{"formula": "skutterudite IrSb3", "xc": "r2SCAN+D4", "volume [Å³/atom]": 25.1, "observed": "volume 24.76 Å³/atom (diffraction)"}
{"formula": "CoGa2O4", "sg": "Imma", "xc": "HSE06 hybrid DFT", "volume [Å³/atom]": 10.2}
{"formula": "rock-salt EuTe", "xc": "HSE06+D3", "volume [Å³/atom]": 34.0, "observed": "volume 35.68 Å³/atom (diffraction)"}
{"formula": "GaTb4SbS9", "sg": "Aea2, orthorhombic", "xc": "DFT-LDA", "volume [Å³/atom]": 20.6, "observed": "volume 21.94 Å³/atom (293 K, diffraction)"}